* Tl24PbZn7Cl40 in I-4m2, no. 119: HSEsol calculated E_gap with SO coupling 3.23 eV, ρ 5.80 g/cm³, energy relative to the most stable decomposition products 15 meV per atom
* tetragonal perovskite sodium tantalate: r²SCAN+rVV10 net spin moment 0.0 μB/atom
* CaRu15C64O64 in C2/m, no. 12: HSE06 calculated bandgap 1.8 eV
* NaCuO2 in C2/m: HSEsol calculated lowest direct bandgap 3.00 eV, ρ 4.44 g/cm³, energy relative to the most stable decomposition products -44 meV per atom
* strontium magnesium tungstate in I4/m, no. 87: HSE06 calculated lowest direct bandgap 4.58 eV, calculated E_gap with SO coupling 4.54 eV, ρ 6.45 g/cm³, energy relative to the most stable decomposition products -46 meV per atom; vs measured: optical gap = 3.6 eV (onset of absorption, approximate), optical gap = 3.6 eV (at room temperature, from the onset of optical absorption)
* CaLa2PtO6 in P21/c, no. 14: r²SCAN+rVV10 ρ 7.41 g/cm³, energy relative to the most stable decomposition products -39 meV per atom, cohesive energy 6.22 eV atom⁻¹
* HoBiS3 in R3c, no. 161: r²SCAN+rVV10 atomic volume 26 Å3/atom
* NbSeS in R3m, no. 160: r²SCAN+rVV10 atomic volume 21 Å3/atom
* Mo7Cr in R-3m, no. 166: r2SCAN heat of formation 0.1 eV atom⁻¹
* lead metagermanate in R-3, no. 148, neutral oxygen monovacancy (V_O), μ_O at the O-rich limit: r2SCAN formation enthalpy 3.4 eV
* PrSc11Al12N24 in Pm, no. 6: HSE06 (remark: 4f moments left out) net spin moment 0.0 μB/atom
* Tl3InS2 in P31m, no. 157: HSE06 calculated lowest direct bandgap 1.01 eV, calculated E_gap with SO coupling 0.67 eV